Computed values

According to PET-OMat-S (machine-learned potential), tetragonal ScCo2Ag intermetallic (space group P4/mmm, #123) has a volume of 14.5 Å^3/atom. According to HSE06+D3(BJ), monoclinic TiPtSSe3 (space group Pm, #6) ((100)-plane biaxial strain: +1.5%) has a volume of 19.7 Å^3/atom. At the PBEsol level, tetragonal Ba4Zn3AgGe4 (barium zinc silver germanide) (space group I-42m, #121) shows a volume of 25.7 Å^3/atom. At the PBEsol+D3(BJ) level, tetragonal NaClF (space group I4/mmm, #139) shows a volume of 16.3 Å^3/atom. According to HSE12, hexagonal Nb3CoAl3Si2 (niobium cobalt aluminum silicide) (space group P-62m, #189) has a volume of 14.4 Å^3/atom. According to SevenNet-0 (machine-learned potential), orthorhombic Ba2CdF6 (barium cadmium fluoride) (space group Immm, #71) has a volume of 18.3 Å^3/atom. At the TPSS level, rhombohedral MgCdZnS3 (magnesium cadmium zinc sulfide) (space group R3m, #160) shows a volume of 23.0 Å^3/atom. According to r2SCAN, L-Mg2NF (at p = 20 GPa) has a volume of 9.4 Å^3/atom. In experiments on Mg2NF (I41/amd) at ambient pressure, the volume is 11.00 Å³/atom (diffraction).